## K3NaMoWO8 (P3m1), +0.5% uniaxial strain along [11-20]
MACE-MPA-0 (machine-learned potential) results
remark: doubtful: the cells may differ in a second way, such as a distortion that only some of them made, so their differences needn't come from the stated change
elastic strain energy: -1.240 meV per atom
uniaxial tensile stress (negative in compression): -0.607 GPa

## YAuOS (Cmme, No. 67)
GW (G0W0@HSE06) results
theoretical direct band gap: 1.017 eV

## VAl₂F₄ (I4/mmm, No. 139)
r2SCAN results
V/N: 18 A^3/atom

## Ca₄Mg₄SeSTe₆ (Pm, No. 6)
r2SCAN+D3(BJ) results
remark: doubtful: it includes the strain energy of another functional's geometry
formation energy referenced to the Pm phases of Mg₈SeSTe₆ and Ca₈SeSTe₆: 38.01 meV per atom

## NaPbSb (P6₃mc, No. 186)
r2SCAN results
minimum optical phonon frequency ω_min at the Γ point (imaginary modes negative): 31.02 cm-1

## pseudobrookite-type Al₂TiO₅, -1.2% uniaxial strain along [010]
PBEsol results
total (electronic + ionic) dielectric constant: 14

## IrRh (P4/mmm, No. 123)
r2SCAN+rVV10 results
DOS within ~0.2 eV of EF: 1.045 states/eV per atom
mean Fermi velocity ⟨vF⟩: 6.240 10⁵ m/s
orientationally averaged unscreened plasma frequency: 10.03 eV
ab-plane unscreened plasma frequency: 10.11 eV
unscreened plasma frequency along c: 9.888 eV
ρ × λ (directional average): 3.674 10⁻¹⁶ Ω m²

## Ta₂Mo₃ (I4/mmm, No. 139)
SevenNet-0 (machine-learned potential) results
B0: 234 GPa

## Ba₂RhTaO₆ (Fm3̄m, No. 225)
PET-OMAD-S (machine-learned potential) results
B0: 176 GPa

## WMo2Se2Te4 (P-6m2), -1.5% biaxial strain in the (0001) plane
r2SCAN+rVV10 results
theoretical direct band gap: 0.800 eV

## BaPdCuGa (R3m), +3% biaxial strain in the (0001) plane, other dimensions held
TM results
remark: doubtful: the cell isn't fully relaxed
theoretical energy gap: 0.0 eV

## Zr₂AuAg (Pmm2, No. 25), on the lattice of Zr2AuZn
HSE06 results
DOS within ~0.2 eV of EF: 0.828 states/eV per atom
mean Fermi velocity ⟨vF⟩: 3.807 10⁵ m/s

## WMnCrAl (F4̄3m, No. 216)
r2SCAN results
DOS within ~0.2 eV of EF: 0.662 states/eV per atom
mean Fermi velocity ⟨vF⟩: 2.279 10⁵ m/s
near-EF spin polarization: -97.25 %
highest spin magnetic moment among all atomic sites: 1.547 μB

## HfZrMoGa (P4mm, No. 99)
SevenNet-0 (machine-learned potential) results
minimum optical phonon frequency ω_min at the Γ point (imaginary modes negative): 102.0 cm-1

## Hf2Ti3NbN6 (P-3m1)
PET-MAD-S 1.6 (machine-learned potential) results
ΔHf: -1.8 eV atom⁻¹

## SrAg₅ (F4̄3m, No. 216), at 1 GPa
PBEsol results
remark: without LO-TO splitting
top zone-centre optical mode: 236 cm-1

## MgCd₂S₂Te (P3m1, No. 156), +1.5% biaxial strain in the (0001) plane
r2SCAN results
minimum optical phonon frequency ω_min at the Γ point (imaginary modes negative): 33.88 cm-1

## AgTi4 (I4/mmm)
r2SCAN-L results
theoretical energy gap: 0.0 eV

## Mg₂AgGaSe₄ (I4̄2m, No. 121), +3.38% shear strain between [100] and [001]
r2SCAN results
average distance from each atom to its closest neighbor: 2.483 Å
shortest Mg–neighbor distance in the first coordination shell: 2.563 Å
distance from Mg to its farthest first-shell neighbor: 2.578 Å

## SnSe₂ (Pbcn, No. 60)
HISS results
V/N: 26 A^3/atom
experimental value: SnSe2 (P-3m1): volume = 25.74 Å³/atom (diffraction)

## RhPt₂Ga₂ (P3̄m1, No. 164)
PBEsol+DMFT results
largest long-lived d-shell local moment in the paramagnetic state: 0.013 μB
maximum equal-time d-shell moment: 1.145 μB
mass enhancement factor: 1.048

## V₄C (I4₁/amd, No. 141)
PET-OMAD-S (machine-learned potential) results
B0: 230 GPa

## CaTl2I4 (C2/m), at 1 GPa
HSE06 results
theoretical direct band gap: 3.766 eV

## BaSiF₆ (R3̄m, No. 166)
HISS results
theoretical energy gap: 11.4 eV

## W₂TiS₅Te (Cm, No. 8)
LAK results
remark: doubtful: it includes the strain energy of another functional's geometry
ΔHf: -0.8 eV atom⁻¹

## Ga₂Al₄N₃As₃ (Cm, No. 8)
PBEsol results
a: 13.33 Å
unit-cell edge length b: 3.538 Å
unit cell dimension c: 8.458 Å
density: 4.442 g/cm^3
average distance from each atom to its closest neighbor: 2.090 Å
β (conventional cell): 105.4 °

## RbRhTe₂ (R3̄m, No. 166)
PET-OMat-S (machine-learned potential) results
minimum optical phonon frequency ω_min at the Γ point (imaginary modes negative): 57.78 cm-1
isotropic average of the lattice thermal conductivity tensor at 300 K: 2.374 W/(m K)
κL (⊥ c, 300 K): 3.066 W/(m K)
phonon thermal conductivity along the c-axis at 300 K: 0.990 W/(m K)
direction-averaged lattice contribution to the thermal conductivity at 300 K with every element isotopically pure: 2.389 W/(m K)

## Zr₂TaMo₃ (P2/m, No. 10)
r2SCAN results
density: 10.09 g/cm^3
average distance from each atom to its closest neighbor: 2.762 Å
a: 2.925 Å
unit-cell edge length b: 4.441 Å
unit cell dimension c: 8.254 Å
β (conventional cell): 92.14 °

## InGaAl₂N₄ (P4̄2m, No. 111)
HSE06 results
theoretical direct band gap: 3.119 eV

## ScInN₂ (R3m, No. 160), +1.5% uniaxial strain along [0001], other dimensions held
vdW-DF-cx results
elastic strain energy: 2.296 meV per atom
uniaxial tensile stress (negative in compression): 3.245 GPa

## Cd₄HgS₄Se (R3m, No. 160)
PET-MAD-S 1.6 (machine-learned potential) results
ΔHf: -0.7 eV atom⁻¹

## Ta₂AlCo₅ (C222, No. 21)
optB86b-vdW results
net magnetic moment μ: 0.2 μ_B/atom